DFT results

formula; symmetry; case; method; remark; result; measured
trigonal Mg2SnF6; P-31m; -; hybrid DFT (HSE06); -; "calculated smallest valence-to-conduction band separation at the same k-point 5.73 eV; mass density 3.77 g/cm^3; energy above the convex hull of competing phases 50 meV per atom"; -
N2O3; P212121; -; r2SCAN+D4; -; volume 14 Å³ per atom; volume = 14.18 Å³/atom (diffraction)
C14 Laves phase TiFe2; P63/mmc; nonmagnetic calculation; DFT (r2SCAN); -; heat of formation 0.1 eV atom⁻¹; TiFe2 (hexagonal, P63/mmc): formation enthalpy = -87.4 kJ/mol, or -0.302 eV/atom (298 K)
Ag3Au2InSe4; P21; -; r2SCAN+rVV10; -; heat of formation -0.2 eV atom⁻¹; -
monoclinic Li2ZnTiO4; Pc; -; DFT (r2SCAN); -; heat of formation -2.5 eV atom⁻¹; -
rhombohedral LaYNiMnO6; R3; -; DFT (r2SCAN); -; volume 11 Å³ per atom; -
farringtonite-type Co3(PO4)2; -; -; r2SCAN+U; -; "mass density 3.79 g/cm^3; energy above the convex hull of competing phases -45 meV per atom"; density = 3.8 g/cm³ (monoclinic)
trigonal NiCoMnF6; P312; -; r2SCAN+U; -; volume 12 Å³ per atom; -
cubic LiScSi; F-43m; -; DFT (r2SCAN); -; "mass density 2.15 g/cm^3; energy above the convex hull of competing phases 161 meV per atom"; -
RbCuMoS4; I-4; -; DFT (r2SCAN); -; bulk modulus B 19 GPa; -
YHfN2F; Pna21; -; DFT (r2SCAN); -; "mass density 7.57 g/cm^3; energy above the convex hull of competing phases 130 meV per atom; E_coh 6.66 eV atom⁻¹"; -
cubic NpNi4Hg; F-43m; -; DFT (r2SCAN); -; "mass density 13.02 g/cm^3; energy above the convex hull of competing phases -12 meV per atom; E_coh 4.12 eV atom⁻¹; density of states at the Fermi energy 0.46 per eV per atom"; -
orthorhombic Na5BO4; Pmmn; -; DFT-PBE; -; calculated smallest valence-to-conduction band separation at the same k-point 1.95 eV; -
monoclinic TaOF3; P21; -; r2SCAN+rVV10; -; "mass density 6.52 g/cm^3; energy above the convex hull of competing phases 51 meV per atom; E_coh 6.16 eV atom⁻¹"; -
monoclinic MnFe(BO3)(CO3); P2/c; -; DFT (r2SCAN); -; "maximum on-site magnetic moment 4.07 μB; saturation magnetic polarisation Js 0.00 T; energy of the lowest non-ferromagnetic order relative to the ferromagnetic state -131 meV per magnetic atom"; -
orthorhombic LaScO3; Pnma; -; DFT (r2SCAN); -; "mass density 5.78 g/cm^3; energy above the convex hull of competing phases -63 meV per atom; E_coh 7.13 eV atom⁻¹"; density = 5.786 g/cm³ (perovskite, from unit-cell volume)
NaRhAs; P4/nmm; -; DFT (r2SCAN); -; net magnetization 0.0 μB per atom; -
orthorhombic CsCuSe; Cmcm; -; hybrid DFT (HSE06); -; calculated smallest valence-to-conduction band separation at the same k-point 2.67 eV; -
rhombohedral Ac3SnS3; R32; -; r2SCAN+rVV10; -; heat of formation -2.0 eV atom⁻¹; -
monoclinic Tl3AgCr4O14; C2/c; -; r2SCAN+rVV10; -; "rigidity modulus 15 GPa; modulus of elasticity 39 GPa"; -
Cs2AgCeI6; Fm-3m; -; r2SCAN+U; the magnetic order is undecided; net magnetization 0.1 μB per atom; -
Sr2NiCoN2; P42/mnm; -; DFT (r2SCAN); -; "maximum on-site magnetic moment 1.23 μB; saturation magnetic polarisation Js 0.11 T; abs((N_↑ − N_↓)/(N_↑ + N_↓)) at EF 84 %; energy of the lowest non-ferromagnetic order relative to the ferromagnetic state 22.8 meV per magnetic atom"; -
tetragonal Na2Li2BaTe3; P4mm; -; DFT (r2SCAN); -; net magnetization 0.0 μB per atom; -
triclinic BaBeGe2Te6; P1; -; hybrid DFT (HSE06); -; calculated smallest valence-to-conduction band separation at the same k-point 1.62 eV; -
villiaumite (NaF); -; -; DFT (r2SCAN); -; "mass density 2.88 g/cm^3; energy above the convex hull of competing phases -637 meV per atom; E_coh 3.93 eV atom⁻¹"; density = 2.79 g/cm³ (cubic, single crystal, 298 K), cohesive energy = 182 kcal/mol
orthorhombic CeIr2B2; Fddd; -; DFT-PBE; -; "rigidity modulus 54.2 GPa; modulus of elasticity 149 GPa"; -
monoclinic W3O4Cl8; P2; -; r2SCAN+rVV10; -; "mass density 4.54 g/cm^3; energy above the convex hull of competing phases 28 meV per atom; E_coh 4.70 eV atom⁻¹; density of states at the Fermi energy 0.14 per eV per atom"; -
rhombohedral Rb2NdScSe4; R3m; -; r2SCAN+rVV10; -; volume 30 Å³ per atom; -
CaFe2AsN; Cmcm; double counting: fixed, kelvin: 600; PBEsol+DMFT at 600 K with a fixed double counting, paramagnetic; -; "paramagnetic DMFT band gap 0.0 eV; DMFT mass renormalization 2.4; DMFT Sommerfeld coefficient per mole of formula units 27.2 mJ/(mol K²); largest PM-state long-lived site magnetic moment along one axis calculated with DMFT 1.2 μB; largest single-axis instantaneous local moment from dynamical mean-field theory 2.14 μB"; -
triclinic Li3Lu2Cl9; P1; -; r2SCAN+rVV10; -; "mass density 3.68 g/cm^3; energy above the convex hull of competing phases 13 meV per atom; E_coh 4.24 eV atom⁻¹"; -
monoclinic CsSbS2; P21/c; -; r2SCAN+rVV10; -; "mass density 4.12 g/cm^3; energy above the convex hull of competing phases -24 meV per atom; E_coh 3.32 eV atom⁻¹"; -
rock-salt CoO; -; start: HSE06; DFT (HSE06); -; HSE06 starting-point band gap for G0W0 3.49 eV; -